Calculated properties

In experiments on Al2GaN3 (alloy, P63mc), the band gap is 4.87 eV (film, optical transmittance and reflectance). PBEsol0 gives tetragonal Al2GaN3 (space group I4/mmm) a theoretical E_gap of 4.6 eV.
HSEsol gives tetragonal ordered Mg0.5Zn0.5Te (space group P-4m2) a theoretical E_gap of 2.4 eV.
Measurements on YN (Fm-3m) find a band gap of 1.5 eV. GGA-PBE predicts that rock-salt YN (space group Fm-3m) has a theoretical E_gap of 0.2 eV.
Measurements on AlSb (F-43m) find a band gap of 1.63 eV (300 K). HSE gives cubic AlSb (aluminum antimonide) (space group F-43m) a theoretical E_gap of 1.8 eV.
GGA-PBEsol predicts that hexagonal KZnP (space group P-6m2) (in the KZnAs lattice) has a theoretical E_gap of 0.6 eV.
In experiments on Ga2S3 (Cc), the band gap is 3.2 eV. HSE06@PBE predicts that monoclinic Ga2S3 (space group Cc) has a theoretical E_gap of 2.9 eV.
As measured, Si (P63/mmc) has an optical gap of 1.2 eV (4H, single crystal). GGA-PBE predicts that hexagonal diamond silicon (space group P63/mmc) has a theoretical E_gap of 0.5 eV.
r2SCAN0 predicts that cubic NaLi2Sb (space group Fm-3m) (at a pressure of 7.5 GPa) has a theoretical E_gap of 2.4 eV.